Calculated properties

Compound  Symmetry  Case  Method  Remark  Result  measured
MgCu3PdV3  P4mm  -  DFT-LDA  -  formation energy 0.09 eV/atom  -
W3HfC2  P63/mmc  -  PET-OMAD-S (machine-learned potential)  doubtful: the cell is unstable against strain in DFT  bulk modulus 235 GPa  -
TiSe2  -  2D sheet, -1.2% biaxial strain in its plane  DFT (PBEsol)  -  density of states within about 0.2 eV of the Fermi level 0.332 states/eV per atom; energy relative to the unstrained cell 2.634 meV/atom; mean in-plane stress, positive in tension -1.041 N/m  -
ordered Ga1.5Al0.5O3  R3  +1.5% uniaxial strain along [0001]  DFT (PBEsol)  -  lowest optical phonon at the zone centre (negative if imaginary) 161.1 cm⁻¹; mean electronic relative permittivity 4.077; long-wavelength refractive index (mean over directions) 2.019; birefringence (extraordinary less ordinary index) -0.014  -
ordered Sc0.5Al0.5N  Cm  -0.5% biaxial strain in the (010) plane  r2SCAN meta-GGA  -  hole mass (harmonic mean over directions) 2.784 m_e  -
SnO2  I-4  -  DFT (PBE)  -  formation energy -1.30 eV/atom  SnO2 (P42/mnm): formation enthalpy -138.1 kcal/mol (291 K)
ordered W0.25Mo0.75O3  Pm  -  DFT (PBE)  -  theoretical band gap 1.29 eV  -
ordered W0.5Mo0.5Si2  Cmme  -  DFT (PBEsol)  -  lattice constant a 4.527 Å; lattice constant b 7.828 Å; lattice constant c 9.052 Å; density 8.120 g/cm³; mean distance to the nearest neighbour 2.592 Å; shortest distance from W to its first shell of neighbours 2.607 Å  -
PbPdK2O4  I-4m2  -  LAK  -  density of states within about 0.2 eV of the Fermi level 0.227 states/eV per atom  -
AlIn3P2As2  Cm  +3% biaxial strain in the (100) plane  DFT-LDA  doubtful: the gap is so narrow that the bands may be inverted  hole mass (harmonic mean over directions) 0.335 m_e  -
rutile HfO2  P42/mnm  -  HSE06@PBE  -  theoretical band gap 5.84 eV  HfO2 (phase not stated): band gap 5.5 eV
GaSc2YN4  R3m  -  DFT (PBE)  -  elastic Debye temperature 586.9 K  -
NdAlO3  R-3c  -  r2SCAN meta-GGA  doubtful: the cell isn't fully relaxed  volume 10.5 Å³/atom  volume 10.69 Å³/atom (diffraction)
NbS2  -  2D sheet  revPBE  -  work function 5.99 eV  -
SnWO5  Pm  -  PET-OMat-S (machine-learned potential)  -  volume 14.2 Å³/atom  -
SnGe2N4  Imma  -  PET-OMAD-S (machine-learned potential)  -  volume 11.0 Å³/atom  -